DFT results

[HSE06@PBE] Ta2O5 [Pbam, no. 55], +1.12% shear strain between [010] and [100]: computed VBM–CBM gap = 4.82 eV [measured: Ta2O5 (phase not stated): band gap 4.0 eV (n-type)]
[LDA] MgCd4ZnTe6 [Cm, no. 8], +1% biaxial strain in the (001) plane: hole effective mass (harmonic mean over directions) = 0.166 m₀
[EAM (force field)] Fe2Co2Ni [C2/m], at 5 GPa: mean atomic volume = 10.9 Å³/atom
[PBEsol] Bi2WO6 [Aea2, no. 41], +1.6% uniaxial strain along [001]: unit-cell parameter a = 5.458 Å, b = 16.44 Å, c = 5.563 Å, volumetric mass density = 9.286 g/cc, mean distance to the closest neighbouring atom = 1.994 Å, shortest W–X distance (X in the first shell) = 1.800 Å [measured: Bi2WO6 (Aea2): a = 5.461 Å (nanostructure, powder XRD, on the paper's own axes); unstrained Bi2WO6 (Pca21): density 9.5 g/cm³]
[r2SCAN] TaNbO5 [C2/m], C2/m order with 100% unlike pairs: configurational energy relative to the ordered C2/m structure containing 0% unlike pairs = 1.262 meV atom⁻¹
[PBEsol] ZrCo2 [Fd-3m, no. 227]: mean atomic volume = 13.2 Å³/atom [measured: volume 13.89 Å³/atom (diffraction)]
[HSE06] NiAs-type MnTe, +2.4% biaxial strain in the (0001) plane, other dimensions held: maximum spin magnetic moment on a single atom = 4.431 μ_B [measured: unstrained MnTe (NiAs type, P63/mmc): ordered moment 5 μB (for Mn)]
[PBEsol] L12 Ni3Au: E_form = 0.09 eV per atom
[MACE-MPA-0 (machine-learned potential)] Zr2Ru2AsP [P-6]: compression modulus = 220 GPa
[r2SCAN] Ta2AsP [Imm2, no. 44], -2% biaxial strain in the (001) plane: mean atomic volume = 16.2 Å³/atom
[PBEsol] Ag2Cu3NiSn2 [Amm2, no. 38]: unit-cell parameter a = 4.369 Å, b = 5.511 Å, c = 10.04 Å, volumetric mass density = 9.646 g/cc, mean distance to the closest neighbouring atom = 2.658 Å, shortest Ni–X distance (X in the first shell) = 2.648 Å
[HSE06@PBE] In2Al2PAs3 [Cm, no. 8], -1.6% uniaxial strain along [010]: computed lowest direct bandgap = 1.525 eV
[WC] NbWMo [P3m1, no. 156]: density of states N(E) averaged over approximately EF ± 0.2 eV = 0.482 states/eV per atom, mean Fermi velocity ⟨vF⟩ = 8.081 10⁵ m/s
[AM05] W3Nb4 [R-3m, no. 166]: computed VBM–CBM gap = 0.00 eV
[LDA+SOC] VIrSi2 [Pmc21, no. 26], on the lattice of TiIrSi2: density of states N(E) averaged over approximately EF ± 0.2 eV = 0.628 states/eV per atom
[PBEsol] Sn2SiGeO8 [Pmmn, no. 59]: average electron effective mass = 0.23 m₀
[optB88-vdW] Au4TiS4 [I-42m] (remark: doubtful: it includes the strain energy of another functional's geometry): E_form = -0.31 eV per atom
[PET-OMat-S (machine-learned potential)] SnSi7 [P-43m, no. 215]: Vickers hardness HV from an empirical formula = 7.669 GPa, longitudinal sound speed in the polycrystalline material = 7.015 km s⁻¹, aggregate shear-wave velocity VS = 4.136 km s⁻¹, ΘD (elastic) = 486.6 K
[PBE] Cu3GeSe4, isolated sheet: mean distance to the closest neighbouring atom = 2.462 Å, height difference Δz between the highest and lowest atoms = 1.933 Å, unit-cell parameter a = 6.685 Å, mean bond length between the Cu site and its 4 nearest neighbours = 2.426 Å
[PET-OMAD-S (machine-learned potential)] BaCaSb4 [Pm, no. 6]: E_form = -0.70 eV per atom
[HSEsol] CaF2 [P42/mnm, no. 136]: computed VBM–CBM gap = 8.95 eV [measured: CaF2 (Fm-3m): band gap 12.6 eV]
[PBEsol] K2O [Fm-3m, no. 225] (remark: doubtful): hole effective mass (harmonic mean over directions) = 3.917 m₀
[PBEsol] oldhamite (CaS): E_form = -2.23 eV per atom [measured: formation enthalpy -480 kJ/mol (298 K)]
[HSE06@PBE] Te8S [C2, no. 5]: computed VBM–CBM gap = 0.53 eV
[PBEsol] VTaNb2N4 [P3m1]: E_form = -1.34 eV per atom
[PBE] TiSiO4 [R-3m, no. 166]: wavenumber of the lowest-lying optical phonon at the Brillouin zone centre (negative if imaginary) = -159.0 1/cm
[r2SCAN] Ba2PbSnO6 [P4/mmm, no. 123], -1% biaxial strain in the (001) plane: ε⊥ (normal to the (001) plane) = 0.589 %
[PBEsol] EuSe [Fm-3m]: mean Fermi velocity ⟨vF⟩ = 1.562 10⁵ m/s, maximum spin magnetic moment on a single atom = 6.567 μ_B [measured: ordered moment 6.96 μB (NaCl type, for Eu, extrapolated to 0 K)]
[PBEsol] Ca3Zr3Sn2C2 [P-4m2], +0.5% biaxial strain in the (100) plane: c = 9.417 Å, volumetric mass density = 5.253 g/cc, mean distance to the closest neighbouring atom = 2.506 Å, shortest C–X distance (X in the first shell) = 2.217 Å, distance from C to its farthest first-shell neighbor = 2.491 Å, ε⊥ (normal to the (100) plane) = -0.202 %
[r2SCAN] ilmenite-type MnTiO3 (remark: not the ground state; doubtful): hole effective mass (harmonic mean over directions) = 2.330 m₀
[PBEsol+D3(BJ)] CdZnSeTe [P3m1, no. 156], -1.5% biaxial strain in the (10-10) plane (remark: doubtful: it includes the strain energy of another functional's geometry): E_strain = -8.302 meV atom⁻¹
[MACE-MPA-0 (machine-learned potential)] Cu3Au-type CdPt3, on the lattice of MnPt3: compression modulus = 271 GPa